When ZnCu₃Sc₄ in P4/mmm is calculated with r²SCAN, the atomic volume is 17.4 Å^3/atom.
We ran r²SCAN on Zn₃Rb₂O₄ in C2/c and found that its electron Fröhlich coupling constant α is 1.68, its large electron polaron binding energy is 81.8 meV, its electron large-polaron effective mass is 0.413 m₀, its average energy of the polar LO modes is 48 meV, its high-frequency dielectric constant ε∞ used in the polaron model is 3.60 and its static dielectric constant ε0 in the Fröhlich polaron model is 9.6.
When Ni₃Np₂Si₅ in Ibam is calculated with r²SCAN, the ρ is 8.63 g/cm^3, the energy relative to competing phases is -22 meV atom⁻¹, the cohesive energy per atom is 5.33 eV per atom and the DOS at EF is 0.28 per eV per atom.
We ran r2SCANh on Ti₂Si₂O₇ in C2/m and found that its largest local moment is 0.70 μ_B, its saturation magnetisation μ_0M_s is 0.00 T and its energy advantage of parallel spin alignment over the best alternative arrangement is -4 meV per magnetic atom.
When Ag2ZnMnO4 in P2/c is calculated with r2SCAN+U, the net magnetization is 0.00 Bohr magnetons per atom.
We ran PBE0 on BaRb₂O₂ in P2₁/c and found that its static dielectric constant ε0 is 12.5.
When La2SnTe in R-3m (temperature: 300) is calculated with Boltzmann equation in the hybrid HSE06 (remark: without scattering by electrons; metallic, and in good metals electrons carry most of the heat; the lattice part leaves out scattering by electrons, so may be too high), the Tr(κph)/3 at 300 K at the HSE06 level is 13.3 W m-1 K-1, the lowest directional lattice thermal conductivity at 300 K from the Boltzmann transport equation with HSE06 is 12.84 W m-1 K-1 and the κL,max/κL,min at 300 K (HSE06, BTE) is 1.06.
When Zn₂HgMg₂S₅ in I-4m2 is calculated with HSE06, the computed energy gap is 2.72 eV.
We ran r²SCAN on Fe₈Si in I4/mmm and found that its ρ is 7.47 g/cm^3, its energy relative to competing phases is 80 meV atom⁻¹, its cohesive energy per atom is 4.70 eV per atom and its DOS at EF is 0.58 per eV per atom.
We ran r²SCAN on ordered Sc₂Se₀.₅S₂.₅ in C2/m and found that its ρ is 3.14 g/cm^3, its energy relative to competing phases is 95 meV atom⁻¹ and its cohesive energy per atom is 5.41 eV per atom.
We ran an optimally tuned hybrid (PBE-based) on CaGeN2 in I-42d and found that its optimally tuned αSR is 20.0 % and its WF spread Ω for the orbital used to tune the hybrid is 1.67 Å².
When rocksalt-derived NbMg₂N₃ in C2/m is calculated with G₀W₀@r2SCAN, the G0W0 onset of fast impact ionisation for electrons is 6.36 eV, the computed Eg (G0W0, as used in the ionization rates) is 1.90 eV, the onset of fast hole impact ionization (II) in one-shot GW is 4.0 eV and the hot-electron lifetime 15 eV above the conduction band edge (G0W0) is 0.93 fs.
When the (001) face of In₄Mg₇La₃ in C2/m is calculated with r2SCAN+rVV10, the electron work function is 3.64 eV.
When CdMg₂S₃ in Fdd2 is calculated with HSE06, the computed direct band gap is 3.61 eV and the computed band gap in the presence of spin-orbit coupling is 3.59 eV.
We ran Boltzmann equation in r2SCAN on Mg2VN3 in Cmc21 and found that its fraction of the phonon thermal conductivity carried by interband tunneling at 300 K (r2SCAN BTE) is 0.99 %, its max/min LTC anisotropy at 300 K (DFT-r2SCAN + BTE) is 1.24, its lattice thermal conductivity along the least conductive direction at 300 K (r2SCAN) is 30.3 W m-1 K-1, its average frequency-normalised phonon linewidth at 300 K (Boltzmann transport, r2SCAN) is 0.78 % and its r2SCAN BTE lattice thermal conductivity at 300 K, averaged over x, y and z is 34.82 W m-1 K-1.
When SnRh₄Sb in Cmcm is calculated with r²SCAN, the ρ is 11.33 g/cm^3, the energy relative to competing phases is 36 meV atom⁻¹, the cohesive energy per atom is 4.94 eV per atom and the DOS at EF is 0.70 per eV per atom.
We ran HSE06 on zirconium oxide (ZrO₂) in P2₁/m and found that its computed energy gap is 5.89 eV. As measured, ZrO2 (phase not stated) has a band gap of 5.8 eV.
We ran r²SCAN on Pb₂Pd₃P in Cmc2₁ and found that its ρ is 10.89 g/cm^3, its energy relative to competing phases is -8 meV atom⁻¹, its cohesive energy per atom is 3.93 eV per atom and its DOS at EF is 0.30 per eV per atom.
We ran PBEsol on CrHfSi in Pnma and found that its atomic volume is 14.7 Å^3/atom.
When Ni₆MnAs in P4/mmm is calculated with r²SCAN, the ρ is 8.92 g/cm^3, the energy relative to competing phases is 32 meV atom⁻¹, the cohesive energy per atom is 4.42 eV per atom and the DOS at EF is 0.55 per eV per atom.
We ran HSE06 on imiterite (Ag2HgS2) in P21/c and found that its computed direct band gap is 1.41 eV.
When HgYCsSe₃ in Cmcm is calculated with HSE06, the computed energy gap is 2.33 eV. In experiments on it, the band gap is 2.54 eV (orthorhombic, single crystal, (001) face, measured on (001) crystal face).
When NiCrAs in P-62m is calculated with r²SCAN, the net magnetization is 1.05 Bohr magnetons per atom. In experiments on it, the net moment is 0.37 μB/atom (at 4.2 K, from magnetisation, by an Arrott plot, on a polycrystal).
We ran r2SCANh on Ge₃P₄ in P-43m (remark: without LO-TO splitting) and found that its highest phonon wavenumber at q = 0 (without LO–TO splitting) is 381 1/cm.